Computed values

When Mg3ZnO4 [Pm-3m] is calculated with DFT (PBE) (remark: doubtful: it includes the strain energy of another functional's geometry), the energy relative to the Cmmm structure is -2.10 meV/atom. When ordered W0.25Mo0.75N [P63mc, no. 186] (biaxially strained by +1% in the (0001) plane) is calculated with r2SCAN meta-GGA, the strain normal to the (0001) plane is -0.640 %. We ran DFT (PBE) on Pb2SnTiO6 [P4mm] (+2.4% uniaxial strain along [110], other dimensions held) and found that its hole mass (harmonic mean over directions) is 0.655 m_e, its energy relative to the unstrained cell is 4.592 meV/atom and its uniaxial stress, positive in tension is 4.654 GPa. We ran SevenNet-l3i5 (machine-learned potential) on NaLi2F3 [P2/m, no. 10] and found that its energy of formation is -2.85 eV/atom. We ran WC on ordered Ta0.5Nb0.5P [Imm2, no. 44] (+4.5% uniaxial strain parallel to [010]) and found that its energy relative to the unstrained cell is 23.31 meV/atom and its uniaxial stress, positive in tension is 10.67 GPa. We ran r2SCAN meta-GGA on MgZn3O4 [C2/m] and found that its computed band gap is 2.23 eV. In experiments on MgZn3O4 (alloy, P63mc), the band gap is 3.83 eV (film, optical absorption). When L10 NiFe (biaxially strained by +1% in the (001) plane) is calculated with EAM (force field), the lowest optical phonon at the zone centre (negative if imaginary) is 204.8 cm⁻¹. When Y2RhZn [P4/mmm, no. 123] is calculated with WC (remark: without LO-TO splitting), the top optical phonon is 189 cm-1. We ran DFT (PBE) on rock-salt rubidium bromide [Fm-3m, no. 225] (remark: without LO-TO splitting) and found that its top optical phonon is 81 cm-1. Measurements on RbBr (Fm-3m) find a highest zone-centre phonon of 88 cm⁻¹ (film, far-infrared transmission). We ran DFT (PBE) on Y4As3F3 [P2/m, no. 10] (remark: without LO-TO splitting) and found that its top optical phonon is 510 cm-1. When 9R-zinc sulphide is calculated with DFT (PBEsol), the lattice constant a is 3.786 Å, the lattice constant c is 27.91 Å, the density is 4.204 g/cm³, the mean distance to the nearest neighbour is 2.320 Å and the shortest distance from Zn to another atom is 2.319 Å. When ZnS (R3m) is measured, a = 3.82, c = 28.08 Å (9R, hexagonal axes) and the density is 4.13 g/cm³ (matraite (3R), calculated from cell for pure ZnS, X-ray). We ran DFT (PBE) on Ga3Al3P5As [Pmm2, no. 25] (-0.5% uniaxial strain parallel to [100]) and found that its longest distance from Al to its first shell of neighbours is 2.463 Å and its mean transverse strain is 0.112 %. When TiBiFe2O6 [R3, no. 146] (external pressure of 6 GPa) is calculated with HSE06 hybrid DFT (remark: not the ground state), the largest spin moment on one atom is 3.950 μB. We ran PET-OMat-S (machine-learned potential) on β-Ca3Al2N4 (-1% uniaxial strain parallel to [001]) and found that its energy relative to the unstrained cell is 0.621 meV/atom and its uniaxial stress, positive in tension is -1.452 GPa. When K2Na2V2O7 [P63/mmc, no. 194] is calculated with PBE+U, the lattice constant a is 6.199 Å and the lattice constant c is 16.16 Å. We ran DFT (PBE) on ordered Sn0.125Si0.375Ge0.5 [P-43m, no. 215] (biaxially strained by -2.25% in the (111) plane) (remark: doubtful: the gap is so narrow that the bands may be crossed or inverted) and found that its computed band gap is 0.11 eV. We ran DFT (PBE) on LiTiPt2 [Fm-3m] and found that its density of states within about 0.2 eV of the Fermi level is 0.681 states/eV per atom and its mean Fermi velocity is 5.278 10⁵ m/s. When InGaO3 [R3c, no. 161] is calculated with DFT (PBEsol), the bulk modulus is 176 GPa. We ran PET-OMAD-S (machine-learned potential) on ZrRuSi [P-62m] (+2.25% shear strain between [1-100] and [11-20]) and found that its energy relative to the unstrained cell is 2.494 meV/atom and its shear stress is 2.275 GPa. We ran r2SCAN meta-GGA on ordered Si0.5Ge0.5 [P63/mmc, no. 194] and found that its volume is 17.8 Å³/atom. We ran r2SCAN meta-GGA on cubic Cs3AlF6 [Fm-3m] (+1% uniaxial strain along [111]) and found that its lowest optical phonon at the zone centre (negative if imaginary) is -34.73 cm⁻¹, its mean electronic relative permittivity is 2.207, its long-wavelength refractive index (mean over directions) is 1.486 and its birefringence (extraordinary less ordinary index) is -0.001. We ran DFT (PBEsol) on L12 Ni3Fe and found that its net moment is 1.16 μB/atom. Measurements on it find a saturation moment per atom of 1.2 μB (Cu3Au type, ordered, approximate). We ran revPBE+D3(BJ) on zinc-blende germanium carbide (under biaxial strain of +2% in the (001) plane, other dimensions fixed) and found that its energy relative to the unstrained cell is 12.35 meV/atom and its mean in-plane stress, positive in tension is 8.006 GPa. When InScO3 [P63/mmc, no. 194] is calculated with PET-MAD-S 1.6 (machine-learned potential) (remark: without LO-TO splitting), the top optical phonon is 685 cm-1. When CsCl-type CsI [Pm-3m] is calculated with DFT (PBEsol), the Poisson's ratio (Hill average) is 0.244, the longitudinal speed of sound in a polycrystal is 2.229 km/s, the transverse speed of sound in a polycrystal is 1.297 km/s and the elastic Debye temperature is 119.9 K. As measured, CsI (Pm-3m) has a Poisson's ratio of 0.254 (CsCl type, 295 K, Hill average of measured single-crystal constants, ultrasonic pulse), a longitudinal speed of sound of 2.225 km/s (CsCl type, 286 K, Hill average of single-crystal elastic constants, ultrasonic pulse), a transverse speed of sound of 1.276 km/s (CsCl type, 286 K, Hill average from single-crystal constants, ultrasonic pulse) and a Debye temperature of 127 K. When Ta2O5 [Cmmm] (-2% biaxial strain in the (100) plane) is calculated with PET-MAD-S 1.6 (machine-learned potential), the energy relative to the unstrained cell is 17.38 meV/atom and the mean in-plane stress, positive in tension is -10.32 GPa. We ran DFT (PBE) on LiSbO2 [R-3m, no. 166] (remark: without LO-TO splitting) and found that its top optical phonon is 408 cm-1. When dimolybdenum nitride [I41/amd, no. 141] (biaxially strained by +1% in the (001) plane) is calculated with MACE-MPA-0 (machine-learned potential), the energy relative to the unstrained cell is 3.760 meV/atom and the mean in-plane stress, positive in tension is 4.647 GPa. When Ti3WAl8 [Amm2] is calculated with DFT (PBEsol), the volume is 15.3 Å³/atom. We ran DFT (PBE) on LiGa [Fd-3m, no. 227] (remark: doubtful) and found that its density of states within about 0.2 eV of the Fermi level is 0.156 states/eV per atom. When scandia [R-3c, no. 167] is calculated with DFT (PBEsol), the volume is 11.5 Å³/atom. In experiments on Sc2O3 (Ia-3), the volume is 11.89 Å³/atom (296 K, diffraction). We ran rev-vdW-DF2 on Mg2Zn3S4Se [R3m, no. 160] and found that its computed band gap is 1.44 eV.